Formula; Symmetry; Case; Functional; Result; measured
GeTiO4; Cc; +2% biaxial strain in the (100) plane, other dimensions held; SevenNet-0 (machine-learned potential); lowest optical phonon at the zone centre (negative if imaginary) 10.24 cm⁻¹; -
ZrIn2Si; I4/mmm; -; PBEsol; "lowest optical phonon at the zone centre (negative if imaginary) 81.49 cm⁻¹; resistivity from phonons at 300 K (in the basal plane) 29.97 μΩ cm; resistivity from phonons at 300 K (along c) 23.46 μΩ cm; electron-phonon coupling constant λ 0.688; electrons' mean free path at 300 K 4.732 nm"; -
TiNi4Cu; F-43m, No. 216; lattice fixed to that of ScNi4Cu; HISS; lowest optical phonon at the zone centre (negative if imaginary) 82.89 cm⁻¹; -
Al3PSb2; P3m1, No. 156; -; HSE06; lowest optical phonon at the zone centre (negative if imaginary) 50.91 cm⁻¹; -
CrB-type yttrium monosilicide; Cmcm, No. 63; uniaxial strain ε = -3% along [010]; CHGNet 0.3.0 (machine-learned potential); lowest optical phonon at the zone centre (negative if imaginary) 72.61 cm⁻¹; -
Ga4Sn; C2/m, No. 12; -; r2SCAN; lowest optical phonon at the zone centre (negative if imaginary) 26.55 cm⁻¹; -
RbKO6; C2/m; -; PBEsol; lowest optical phonon at the zone centre (negative if imaginary) 38.66 cm⁻¹; -
IrNi5; Cmmm, No. 65; -0.75% biaxial strain parallel to (010); PBEsol; lowest optical phonon at the zone centre (negative if imaginary) 154.8 cm⁻¹; -
MnNi2Ga; P4/mmm, No. 123; -; r2SCAN; lowest optical phonon at the zone centre (negative if imaginary) 169.9 cm⁻¹; -
Cu4Zr2Se3S3; Cm; -; r2SCAN; lowest optical phonon at the zone centre (negative if imaginary) 14.89 cm⁻¹; -
Li2GaBS4; I-4, No. 82; -; MACE-MPA-0+D3(BJ) (machine-learned potential); lowest optical phonon at the zone centre (negative if imaginary) 117.2 cm⁻¹; -
NiCu2Sn2; P-6m2, No. 187; under +3.6% shear between [1-100] and [0001]; PBEsol; lowest optical phonon at the zone centre (negative if imaginary) 85.69 cm⁻¹; -
Co2PdPt5; I4/mmm, No. 139; -; MACE-MPA-0 (machine-learned potential); lowest optical phonon at the zone centre (negative if imaginary) 48.73 cm⁻¹; -
Zr4CdGa; I422, No. 97; uniaxial strain ε = -2% along [110]; r2SCAN; lowest optical phonon at the zone centre (negative if imaginary) 85.71 cm⁻¹; -
NbPt2; Fd-3m, No. 227; -; HSE06; lowest optical phonon at the zone centre (negative if imaginary) -69.03 cm⁻¹; -
B1 zirconium nitride; -; -1.6% biaxial strain parallel to (111); PBEsol; lowest optical phonon at the zone centre (negative if imaginary) 513.1 cm⁻¹; -
Li6YLuAs4; C2/m; -; PET-OMAD-S (machine-learned potential); lowest optical phonon at the zone centre (negative if imaginary) 81.88 cm⁻¹; -
SrCu2Al9; P6/mmm, No. 191; -; HSE06; lowest optical phonon at the zone centre (negative if imaginary) -76.10 cm⁻¹; -
InGaTe2; P3m1, No. 156; -2.4% biaxial strain parallel to (0001); r2SCAN+D3(BJ); lowest optical phonon at the zone centre (negative if imaginary) 15.68 cm⁻¹; -
ZrRh2Ga; I4/mmm; -; PBEsol; "lowest optical phonon at the zone centre (negative if imaginary) 143.9 cm⁻¹; resistivity from phonons at 300 K (in the basal plane) 72.62 μΩ cm; resistivity from phonons at 300 K (along c) 6.072 μΩ cm; electron-phonon coupling constant λ 0.255; electrons' mean free path at 300 K 11.79 nm"; -
ZrNbSb; I4/mmm, No. 139; -1% biaxial strain parallel to (100); PET-MAD-S 1.6 (machine-learned potential); lowest optical phonon at the zone centre (negative if imaginary) 75.66 cm⁻¹; -
NaIF6; R-3; -; r2SCAN; lowest optical phonon at the zone centre (negative if imaginary) 38.94 cm⁻¹; -
BaMgB2O5; C2, No. 5; -1% biaxial strain parallel to (100); PBEsol; lowest optical phonon at the zone centre (negative if imaginary) 112.8 cm⁻¹; -
TiWSi; P4/nmm, No. 129; lattice fixed to that of TiVSi; PBEsol; lowest optical phonon at the zone centre (negative if imaginary) 162.7 cm⁻¹; -
Pt3Mg; Cmmm, No. 65; -; PET-OMat-S (machine-learned potential); lowest optical phonon at the zone centre (negative if imaginary) 68.16 cm⁻¹; -
HfNbP2; R3m; -; PBEsol; "lowest optical phonon at the zone centre (negative if imaginary) 149.4 cm⁻¹; resistivity from phonons at 300 K (in the basal plane) 41.04 μΩ cm; resistivity from phonons at 300 K (along c) 32.82 μΩ cm; electron-phonon coupling constant λ 0.607; electrons' mean free path at 300 K 3.664 nm"; -
ZrHfNbN3; P3m1, No. 156; -1.5% biaxial strain parallel to (0001); PET-OMat-S (machine-learned potential); lowest optical phonon at the zone centre (negative if imaginary) 112.3 cm⁻¹; -
Lu2AsBi; R-3m; +2.4% biaxial strain in the (0001) plane, other dimensions held; HISS; lowest optical phonon at the zone centre (negative if imaginary) 76.30 cm⁻¹; -
alpha-V2O5; Pmmn; -; PBEsol; "lowest optical phonon at the zone centre (negative if imaginary) 63.02 cm⁻¹; mean lattice thermal conductivity at 300 K 5.258 W/(m K); mean lattice thermal conductivity at 300 K with a single isotope of each element 5.264 W/(m K)"; thermal conductivity = 4.4 W/(m K) (298 K)
SnPb2O4; P1, No. 1; +1.5% biaxial strain parallel to (001); r2SCAN+rVV10; lowest optical phonon at the zone centre (negative if imaginary) 51.75 cm⁻¹; -
GeO2; C2221; -; PBEsol; "lowest optical phonon at the zone centre (negative if imaginary) -65.15 cm⁻¹; mean electronic relative permittivity 2.797; long-wavelength refractive index (mean over directions) 1.672"; "GeO2 (P42/mnm): electronic permittivity = 4.4 (along c); GeO2 (amorphous): refractive index = 1.607 (at 589 nm)"
MgCd3Sn2O8; R-3m, No. 166; -; PBEsol; "lowest optical phonon at the zone centre (negative if imaginary) 66.75 cm⁻¹; mean lattice thermal conductivity at 300 K 8.222 W/(m K); lattice thermal conductivity across the c axis at 300 K 7.498 W/(m K); lattice thermal conductivity along the c axis at 300 K 9.670 W/(m K); mean lattice thermal conductivity at 300 K with a single isotope of each element 8.371 W/(m K)"; -